Calculated properties

As measured, Si (Fd-3m) has a volume of 20.02 Å³/atom (diffraction).
Q: What does revTPSS give for β-tin Si (I41/amd)?
A: The mean atomic volume is 15 Å3/atom.

Task: estimate the SevenNet-0 (machine-learned potential) result for Cr2VAs2I2 (C2/m) (+1% biaxial strain in the (001) plane).
Answer: mean atomic volume 23 Å3/atom